Simulation summary

revPBE run on NbIr₃ (#221) finished: mean atomic volume = 15.2 Å3/atom; vs measured: volume = 14.75 Å³/atom (diffraction)
PBEsol run on Ca₂As (#139) finished: mean atomic volume = 26.4 Å3/atom
MS2 run on Sn2GeSi (P-4m2) finished: mean atomic volume = 27.7 Å3/atom
PBEsol run on In₂AlP₃ (#156) finished: mean atomic volume = 23.7 Å3/atom
Stillinger-Weber (force field) run on ordered Cd₀.₂₅Zn₀.₇₅Se (#8) finished: mean atomic volume = 23.9 Å3/atom
LDA run on yttrium nickel borocarbide (#139), biaxial ε∥ = -3%, (001) plane finished: mean atomic volume = 9.9 Å3/atom
r2SCAN run on L12 scandium trialuminide (#221) finished: mean atomic volume = 17.1 Å3/atom
WC run on TaAl (Pm-3m) finished: mean atomic volume = 16.5 Å3/atom
PBEsol run on YZnSn (#194) finished: mean atomic volume = 21.7 Å3/atom
LDA run on TiSiC₂ (#115), biaxial ε∥ = -3%, (110) plane finished: mean atomic volume = 11.1 Å3/atom
rigid-ion Morse (force field) run on Mg2GeO4 (Fd-3m) finished: mean atomic volume = 10.4 Å3/atom; vs measured: volume = 10.01 Å³/atom (diffraction)
PBEsol run on Cu₃AlGa₂O₆ (#12) finished: mean atomic volume = 10.6 Å3/atom
PET-OMat-S (machine-learned potential) run on antiperovskite K₃BrO finished: mean atomic volume = 29.4 Å3/atom
r2SCAN run on antifluorite rubidium sulphide (#225), +1.5% [001] uniaxial strain finished: mean atomic volume = 39.4 Å3/atom; vs measured: unstrained Rb2S (Fm-3m): volume = 37.31 Å³/atom (diffraction)
PET-OMat-S (machine-learned potential) run on TaTi2C3 (P-3m1) finished: mean atomic volume = 10.6 Å3/atom
PBE run on platinum, biaxial ε∥ = -1.5%, (001) plane finished: mean atomic volume = 15.5 Å3/atom; vs measured: unstrained Pt (Fm-3m): volume = 15.08 Å³/atom (diffraction)